Computed values

TaAs2 in P4/nmm | r²SCAN | ρ_calc: 10.35 g/cm3 | average nearest-neighbor distance ⟨dNN⟩: 2.700 angstrom | a-axis length: 3.727 angstrom | unit-cell parameter c: 7.642 angstrom | average As-site bond length (first coordination sphere): 2.830 angstrom; vs measured: TaAs2 (NbAs2 type, C2/m): density 10.34 g/cm³ (X-ray density, X-ray diffraction)
Zn2OSe in I-42d | PBEsol | lowest zone-centre optic mode frequency (negative when imaginary): 81.00 cm^-1
EuMg2Ag in Cmcm | HSE06 | ΔHf: -0.21 eV atom⁻¹
CdZn5S4Te2 in Cm | DD-r²SCANH+SOC | computed VBM–CBM gap: 1.94 eV
Ba2AlTaO6 in Fm-3m | MACE-MPA-0+D3(BJ) (machine-learned potential) | cell volume per atom: 12.8 Å³ per atom
NbMoSi4 in P4/mmm | r²SCAN | ΔHf: -0.44 eV atom⁻¹
Be2ZnCdS4 in Pm | optPBE-vdW | bulk modulus B0: 72 GPa
Ruddlesden-Popper Ba2RuO4 | HSE06 | lowest zone-centre optic mode frequency (negative when imaginary): 95.64 cm^-1
V3SnC2 in P63/mmc | r²SCAN | phonon resistivity ρph perpendicular to c at T = 300 K: 31.87 micro-ohm cm | ρph(300 K) along c: 89.10 micro-ohm cm | λ: 0.769 | electron mean free path at 300 K: 2.510 nm
cinnabar-type HgSe | r²SCAN | elastic modulus C33: 39.24 GPa | elastic modulus C44: 15.30 GPa | ν_VRH: 0.229 | polycrystalline longitudinal sound velocity: 1.909 km s⁻¹ | shear sound speed (polycrystalline): 1.131 km s⁻¹ | elastic-constant Debye temperature TD: 123.1 K; vs measured: HgSe (F-43m): Poisson's ratio 0.361 (isotropic average of measured elastic constants); HgSe (sphalerite, F-43m): Debye temperature 153 K (0 K)
InVO4 in Cmcm, +0.8% uniaxial strain along [100] | r²SCAN | computed VBM–CBM gap: 3.58 eV
PbMnF6 in R-3, on the lattice of PbReF6 | PBEsol | lowest zone-centre optic mode frequency (negative when imaginary): 46.69 cm^-1
TaWRu4Ir2 in C2/m | PET-MAD-S 1.6 (machine-learned potential) (remark: without LO-TO splitting) | highest phonon wavenumber at q = 0 (without LO–TO splitting): 253 cm^-1
Cu2CdSiSTe2Se in Cm, +3.6% shear strain between [100] and [010] | evGW0@r²SCAN | computed direct gap Eg,dir: 0.977 eV
BeCdHgSe3 in Cm | TM | hole effective mass mh* harmonically averaged over directions: 0.224 m0
W2Nb5 in R-3m, on the lattice of Ta2Nb5 | BEEF-vdW | computed VBM–CBM gap: 0.00 eV
LaOsGe3 in I4mm | HSE06 | cell volume per atom: 20.0 Å³ per atom
L12 CrNi3, -1% uniaxial strain along [001] | PBEsol | electronic DOS in a window of about ±0.2 eV centered on the Fermi energy: 1.106 states/eV per atom | average Fermi velocity: 2.099 10⁵ m/s | spin polarisation of the electronic states near the Fermi level: 79.64 % | largest local magnetic moment (spin contribution): 2.007 μ_B | strain energy: 0.687 meV per atom | uniaxial tensile stress (negative in compression): -2.056 GPa
YInCu2O4 in P-6m2, 2 + 2 superlattice | PET-OMAD-S+D3(BJ) (machine-learned potential) | cell volume per atom: 14.1 Å³ per atom
Ge3Ga3Sb3SeS2 in P31m, +1% uniaxial strain along [11-20] | HSE06+D3(BJ) | lowest zone-centre optic mode frequency (negative when imaginary): 55.54 cm^-1
Na2CaMgAs2 in P-4m2 | LAK | computed direct gap Eg,dir: 1.802 eV
body-centered tetragonal In, -1.5% biaxial strain in the (100) plane | OFR2 (remark: doubtful) | strain energy: 3.229 meV per atom
Cs2Fe4Se3S in Amm2 | r²SCAN | electronic DOS in a window of about ±0.2 eV centered on the Fermi energy: 0.393 states/eV per atom | Voigt–Reuss–Hill shear modulus: 41.47 GPa | Young's modulus (Voigt–Reuss–Hill average): 101.1 GPa | ν_VRH: 0.219 | polycrystalline longitudinal sound velocity: 4.365 km s⁻¹ | shear sound speed (polycrystalline): 2.620 km s⁻¹
Si2MoVN4 in P3m1 | r²SCAN | electronic DOS in a window of about ±0.2 eV centered on the Fermi energy: 0.265 states/eV per atom